Computed values

Q: What does PET-OMat-S (machine-learned potential) give for Ca4 Hf1 N4 (P-1, No. 2) (-1% biaxial strain parallel to (100))?
A: The cell volume per atom is 16.9 Å³/atom.

Q: What does PBE give for Co1 Ge1 Ru5 Si2 (Amm2, No. 38) (remark: doubtful: it includes the strain energy of another functional's geometry)?
A: The ΔEf is -0.16 eV per atom.

Q: What does PBE give for ZnAs (Pbca) (-1.2% uniaxial strain along [010])?
A: The cell volume per atom is 19.9 Å³/atom.
As measured, unstrained ZnAs (Pbca) has a volume of 19.49 Å³/atom (300 K, diffraction).

Q: What does PBE give for Al2 Co1 Ru1 (P4/mmm, No. 123)?
A: The bulk elastic modulus is 188 GPa.